Computed values

formula	symmetry	system	functional	remark	computed minimum vertical band gap [eV]	observed
Hf1 S8 Sn2 Zr1	Pm	+2% biaxial strain in the (001) plane, other dimensions held	vdW-DF-cx	-	1.057	-
ordered Cd0.2Zn0.8S	R3m	+1.5% uniaxial strain along [0001]	SCAN	-	2.024	Cd0.2Zn0.8S (alloy, F-43m): band gap 3.25 eV (film, 190 nm, optical absorption)
Al7 Ga1 N4 P4	Pm	at 2 GPa	HSEsol	doubtful: the step to a band edge, which was taken from another method's bands, may not hold here	0.383	-
Al2 As1 Ga4 P5	Pmm2	-0.5% uniaxial strain along [010]	PBE0@PBE	-	2.869	-